DFT results

In experiments on Lu2O3 (Ia-3), the refractive index is 1.9349 (single crystal, at 589.3 nm, small-prism refractometry). With TASK, we obtain for Lu2O3 [Cmcm] an onset of strong absorption (10 per μm) of 5.310 eV, a reflectance at 589 nm of 10.73 %, a refractive index at 589 nm of 1.974, an extinction coefficient at 589 nm of 0.000, a refractive index at 193 nm of 2.354 and an extinction coefficient at 193 nm of 0.244.
With rev-vdW-DF2, we obtain for S2Se3TeW3 [Cm] an onset of strong absorption (10 per μm) of 1.744 eV, a reflectance at 589 nm of 44.17 %, a refractive index at 589 nm of 4.748, an extinction coefficient at 589 nm of 0.989, a refractive index at 193 nm of 1.774 and an extinction coefficient at 193 nm of 2.376.
Calculations on Bi3GaS3Te3 [Pm] ((001)-plane biaxial strain: +2.4%) with r2SCANh yield an onset of strong absorption (10 per μm) of 2.106 eV, a reflectance at 589 nm of 42.27 %, a refractive index at 589 nm of 4.668, an extinction coefficient at 589 nm of 0.466, a refractive index at 193 nm of 0.923 and an extinction coefficient at 193 nm of 1.784.
With DFT-PBEsol, we obtain for CaTiPb2O6 [F-43m] an onset of strong absorption (10 per μm) of 3.162 eV, a reflectance at 589 nm of 23.20 %, a refractive index at 589 nm of 2.859, an extinction coefficient at 589 nm of 0.000, a refractive index at 193 nm of 2.018 and an extinction coefficient at 193 nm of 1.573.
As measured, unstrained GaSe (phase not stated) has a refractive index of 3 (at 514 nm). With TASK, we obtain for 2H beta-GaSe (+1% uniaxial deformation along [0001], cell otherwise fixed) an onset of strong absorption (10 per μm) of 3.876 eV, a reflectance at 589 nm of 19.60 %, a refractive index at 589 nm of 2.589, an extinction coefficient at 589 nm of 0.000, a refractive index at 193 nm of 1.834 and an extinction coefficient at 193 nm of 1.854.
With HSEsol, we obtain for HSScSe [Cmc2_1] (remark: doubtful: the result may have an error that comes from the set-up or the analysis) an onset of strong absorption (10 per μm) of 2.998 eV, a reflectance at 589 nm of 19.15 %, a refractive index at 589 nm of 2.556, an extinction coefficient at 589 nm of 0.000, a refractive index at 193 nm of 1.732 and an extinction coefficient at 193 nm of 1.321.
With rev-vdW-DF2, we obtain for TeSe3O8 [Pm] an onset of strong absorption (10 per μm) of 3.703 eV, a reflectance at 589 nm of 17.39 %, a refractive index at 589 nm of 2.431, an extinction coefficient at 589 nm of 0.000, a refractive index at 193 nm of 1.736 and an extinction coefficient at 193 nm of 1.614.
Calculations on MgGeP2 [I-42d] (+3% biaxial strain in the (001) plane, other dimensions held) with HSE12 yield an onset of strong absorption (10 per μm) of 2.899 eV, a reflectance at 589 nm of 27.33 %, a refractive index at 589 nm of 3.191, an extinction coefficient at 589 nm of 0.000, a refractive index at 193 nm of 1.977 and an extinction coefficient at 193 nm of 2.533.
Calculations on BCuSSe [Cc] ((100)-plane biaxial strain: +0.8%) with sX-LDA yield an onset of strong absorption (10 per μm) of 3.584 eV, a reflectance at 589 nm of 24.24 %, a refractive index at 589 nm of 2.939, an extinction coefficient at 589 nm of 0.000, a refractive index at 193 nm of 2.196 and an extinction coefficient at 193 nm of 1.279.
Calculations on Ca3CdO4 [Pmmm] with DFT-HSE06 yield an onset of strong absorption (10 per μm) of 5.069 eV, a reflectance at 589 nm of 9.455 %, a refractive index at 589 nm of 1.888, an extinction coefficient at 589 nm of 0.000, a refractive index at 193 nm of 2.192 and an extinction coefficient at 193 nm of 0.379.
With PBE0, we obtain for O12Sc6Te [R-3] (pressurized to 8 GPa) an onset of strong absorption (10 per μm) of 7.219 eV, a reflectance at 589 nm of 10.41 %, a refractive index at 589 nm of 1.953, an extinction coefficient at 589 nm of 0.000, a refractive index at 193 nm of 2.384 and an extinction coefficient at 193 nm of 0.008.
Calculations on GeSe4Sn [P-42c] with DFT-PBEsol yield an onset of strong absorption (10 per μm) of 1.912 eV, a reflectance at 589 nm of 33.58 %, a refractive index at 589 nm of 3.624, an extinction coefficient at 589 nm of 0.667, a refractive index at 193 nm of 1.623 and an extinction coefficient at 193 nm of 1.913.
In experiments on GeMg2O4 (spinel, Fd-3m), the refractive index is 1.768 (at 589 nm). Calculations on GeMg2O4 [I4/mmm] with DD-RSH-CAM yield an onset of strong absorption (10 per μm) of 7.622 eV, a reflectance at 589 nm of 6.507 %, a refractive index at 589 nm of 1.685, an extinction coefficient at 589 nm of 0.000, a refractive index at 193 nm of 1.897 and an extinction coefficient at 193 nm of 0.002.
Calculations on AlGaN2 [P-3m1] with DFT-r2SCAN yield an onset of strong absorption (10 per μm) of 4.947 eV, a reflectance at 589 nm of 17.73 %, a refractive index at 589 nm of 2.454, an extinction coefficient at 589 nm of 0.000, a refractive index at 193 nm of 3.368 and an extinction coefficient at 193 nm of 0.823.
Calculations on Ga7P2As3Sb2 [Cm] (at 0.5 GPa) with DFT-PBEsol yield an onset of strong absorption (10 per μm) of 1.741 eV, a reflectance at 589 nm of 43.28 %, a refractive index at 589 nm of 4.385, an extinction coefficient at 589 nm of 1.387, a refractive index at 193 nm of 0.971 and an extinction coefficient at 193 nm of 2.548.
Calculations on BrHgI [Cmc2_1] with DD-RSH-CAM yield an onset of strong absorption (10 per μm) of 4.744 eV, a reflectance at 589 nm of 12.19 %, a refractive index at 589 nm of 2.073, an extinction coefficient at 589 nm of 0.000, a refractive index at 193 nm of 2.572 and an extinction coefficient at 193 nm of 0.673.
With HSEsol, we obtain for F4Tl2Zn [I4/mmm] an onset of strong absorption (10 per μm) of 5.003 eV, a reflectance at 589 nm of 8.996 %, a refractive index at 589 nm of 1.857, an extinction coefficient at 589 nm of 0.000, a refractive index at 193 nm of 1.928 and an extinction coefficient at 193 nm of 1.129.
Calculations on CoPS [Pca2_1] with mBJ yield an onset of strong absorption (10 per μm) of 2.236 eV, a reflectance at 589 nm of 44.35 %, a refractive index at 589 nm of 4.981, an extinction coefficient at 589 nm of 0.167, a refractive index at 193 nm of 2.004 and an extinction coefficient at 193 nm of 2.115.
With DFT-PBEsol, we obtain for B3Ca5FO9 [Cm] (+4.5% [100]/[010] shear strain) an onset of strong absorption (10 per μm) of 6.159 eV, a reflectance at 589 nm of 8.003 %, a refractive index at 589 nm of 1.789, an extinction coefficient at 589 nm of 0.000, a refractive index at 193 nm of 2.401 and an extinction coefficient at 193 nm of 0.286.
When O3PbZr (Pbam) is measured, the refractive index is 2.18 (at 589 nm, middle principal value). Calculations on cubic O3PbZr with TPSS yield an onset of strong absorption (10 per μm) of 3.277 eV, a reflectance at 589 nm of 22.90 %, a refractive index at 589 nm of 2.835, an extinction coefficient at 589 nm of 0.000, a refractive index at 193 nm of 2.277 and an extinction coefficient at 193 nm of 2.070.
Calculations on Ge3O8Sn5 [I4mm] (at the lattice parameters of Pb5Ge3O8) with DFT-HSE06 yield an onset of strong absorption (10 per μm) of 3.165 eV, a reflectance at 589 nm of 20.84 %, a refractive index at 589 nm of 2.680, an extinction coefficient at 589 nm of 0.007, a refractive index at 193 nm of 1.451 and an extinction coefficient at 193 nm of 1.516.
Calculations on PbSnO3 [C2/m] with DFT-HSE06 yield an onset of strong absorption (10 per μm) of 3.726 eV, a reflectance at 589 nm of 14.93 %, a refractive index at 589 nm of 2.259, an extinction coefficient at 589 nm of 0.000, a refractive index at 193 nm of 2.180 and an extinction coefficient at 193 nm of 0.953.
Calculations on AlAsSSi [P3m1] ((0001)-plane biaxial strain: +1%) with rev-vdW-DF2 yield an onset of strong absorption (10 per μm) of 2.308 eV, a reflectance at 589 nm of 32.89 %, a refractive index at 589 nm of 3.665, an extinction coefficient at 589 nm of 0.289, a refractive index at 193 nm of 1.534 and an extinction coefficient at 193 nm of 2.918.
Calculations on Sr2AlTaO6 [P4/mmm] (P4/mmm order with 67% unlike pairs) with DFT-HSE06 yield an onset of strong absorption (10 per μm) of 5.257 eV, a reflectance at 589 nm of 10.91 %, a refractive index at 589 nm of 1.987, an extinction coefficient at 589 nm of 0.000, a refractive index at 193 nm of 2.507 and an extinction coefficient at 193 nm of 0.603.